SnSe (Pnma): calculated and measured properties

Direct gap
- calculated, HSE06+D3: 0.87 eV
- calculated, HSE06: 0.64 eV
- lab: 1.07 eV (smallest direct gap, orthorhombic (GeS-type, Pnma), single crystal, 20 K, photoreflectance)
- lab: 1.05 eV (smallest direct gap, orthorhombic layered Pmcn, 300 K, polarised white-light reflection/transmission)
- lab: 1.06 eV (smallest direct gap, orthorhombic layered, single crystal, 300 K, spectroscopic ellipsometry)
- lab: 1.2 eV (smallest direct gap, orthorhombic, 300 K)

Density
- calculated, HSE06+D3: 6.51 g/cm³
- calculated, PBEsol: 6.389 g/cm³
- calculated, vdW-DF-cx: 6.31 g/cm³
- lab: 6.13 g/cm³
- lab: 6.18 g/cm³ (theoretical (fully dense) density)
- lab: 6.179 g/cm³
- lab: 6.19 g/cm³ (orthorhombic)

Lattice thermal conductivity at 300 K
- calculated, Boltzmann equation in r²SCAN+rVV10: 1.75 W/(m K)
- lab: 0.65 W/(m K) (thermal conductivity, polycrystal, 300 K, total)
- lab: 1.8 W/(m K) (thermal conductivity, Pnma, single crystal, 298 K, lattice part, near-stoichiometric crystal)
- lab: 0.74 W/(m K) (thermal conductivity, polycrystal, 95% dense, 300 K, less the electrons' part, laser flash)
- lab: 0.02 W/(cm K), or 2 W/(m K) (thermal conductivity, orthorhombic distorted rock salt, 300 K)

Formation energy
- calculated, HSE06+D3: -0.507 eV/atom
- lab: -21.7 kcal/mol, or -0.471 eV/atom (formation enthalpy, 298 K, hot-zone calorimetry)
- lab: -21.5 kcal/mol, or -0.466 eV/atom (formation enthalpy, 298 K)
- lab: -88.7 kJ/mol, or -0.46 eV/atom (formation enthalpy, 298.15 K)
- lab: -92 kJ/mol, or -0.477 eV/atom (formation enthalpy, 298 K)

Band gap
- calculated, vdW-DF-cx: 0.00 eV
- calculated, HSE06+D3: 0.75 eV
- calculated, PBE: 0.00 eV
- calculated, PBEsol: 0.00 eV
- calculated, HSE06: 0.29 eV
- lab: 0.9 eV (orthorhombic)
- lab: 0.92 eV (single crystal, grown by chemical vapour transport)